According to DFT (PBEsol), RbBaP [F-43m] has an E_f of -0.62 eV/atom.
At the HSE12s level, TaWV4 [Cmmm] (remark: doubtful: it relaxed to a cell whose proportions differ from the given one's by over 8%) shows a calculated band gap of 0.00 eV.
According to DFT (r2SCAN), barium hexafluorostannate (BaSnF6) [R-3m] (same cell size and shape as BaIrF6) has a calculated band gap of 6.22 eV.
According to r²SCANh, magnesium metagermanate (MgGeO3) [C2/m] has a calculated band gap of 4.57 eV. Experimentally, MgGeO3 (Pbca) has an optical gap of 5.68 eV (polycrystal, 295 K, diffuse reflectance).
According to DFT (r2SCAN), Cs2KCuF6 [Fm-3m] has a mean atomic volume of 17.9 Å³ per atom.
According to DFT (r2SCAN), zinc aluminum selenide (ZnAl2Se4) [I-42m] ((110)-plane biaxial strain: +1%) has a lowest zone-centre optic mode frequency (negative when imaginary) of 91.92 cm⁻¹.
According to DFT (r2SCAN), MgPdInSn [P3m1] has a lattice parameter a of 4.410 Å, a lattice parameter c of 5.450 Å, a crystal density of 6.591 g/cm^3 and an average nearest-neighbor distance of 2.701 Å.
According to optB88-vdW, HfTaAg [P4/nmm] has an E_f of -0.07 eV/atom.
At the DFT (r2SCAN) level, ordered ZrTe0.75Se0.25 [I4mm] shows a crystal density of 6.740 g/cm^3, an average nearest-neighbor distance of 2.864 Å, a lattice parameter a of 5.301 Å, a lattice parameter c of 14.49 Å, an average distance from Se to its 6 nearest neighbors of 2.963 Å and an average distance from Te to its 6 nearest neighbors of 3.099 Å.
According to DFT (PBEsol), B2NP [R3m] has a C44 of 174.1 GPa, a VRH Poisson's ratio of 0.185, a Vickers hardness predicted by an empirical model of 26.80 GPa, a longitudinal wave velocity of the polycrystalline aggregate of 12.00 km s⁻¹, a polycrystalline shear wave velocity of 7.457 km s⁻¹ and a θ_D from the mean sound velocity of 1192 K.
At the PET-OMat-S+D3(BJ) (machine-learned potential) level, palladium dioxide (PdO2) [P6_3mc] ((0001)-plane biaxial strain: +1.5%, cell clamped out of plane) shows a strain energy of 5.826 meV per atom and a direction-averaged in-plane stress σ_ip (positive for tension) of 5.271 GPa.
At the DFT (r2SCAN) level, NbZrCN [R3m] shows an E_f of -1.26 eV/atom.
At the mTASK level, MoSnO4 [P2_13] ((001)-plane biaxial strain: +3%, cell clamped out of plane) shows a calculated band gap of 3.84 eV.
According to BEEF-vdW, MoVS2Se2 [P-6m2] (remark: doubtful: it relaxed to a cell whose proportions differ from the given one's by over 8%) has a calculated band gap of 0.00 eV.
At the DFT (PBEsol) level, Ti2PdB2 [Cmmm] shows a lowest zone-centre optic mode frequency (negative when imaginary) of 179.4 cm⁻¹.
According to hybrid DFT (HSE06), Bi2Sb4O8S [P-1] has a calculated minimum direct band gap of 3.046 eV.
At the PET-OMat-S (machine-learned potential) level, Au2Zn [Cmc21] shows a lowest zone-centre optic mode frequency (negative when imaginary) of 35.12 cm⁻¹.
According to MACE-MPA-0 (machine-learned potential), MgLaAg2 [R-3m] (remark: without LO-TO splitting) has a top zone-centre optical mode of 193 cm⁻¹.
According to hybrid DFT (HSE06), RbKCsTiOF5 [Imm2] (remark: without LO-TO splitting) has a top zone-centre optical mode of 888 cm⁻¹.
According to vdW-DF2, CsH2N [Cm] ((100)-plane biaxial strain: +1%) has a mean atomic volume of 20.1 Å³ per atom.
At the DFT-LDA level, Ga2AlBP4 [P3m1] shows an E_f of -0.26 eV/atom.
According to DFT (r2SCAN), ZnCd4SSe4 [Imm2] ([100], [010] shear strain component = +4.5%) has a strain energy of 1.765 meV per atom and a shear stress component of 0.470 GPa.
According to DFT (PBEsol), CuO [P42/mmc] (remark: without LO-TO splitting) has a top zone-centre optical mode of 542 cm⁻¹. In the lab, CuO (monoclinic tenorite, C2/c) shows a highest zone-centre phonon of 633.5 cm⁻¹ (powder, in situ Raman).
At the HSE12s level, Nb2Pd [Fmmm] ((100)-plane biaxial strain: -0.5%) (remark: doubtful: differences from other cells or methods may come from unequal k-meshes, smearings or other settings; without LO-TO splitting) shows a top zone-centre optical mode of 239 cm⁻¹.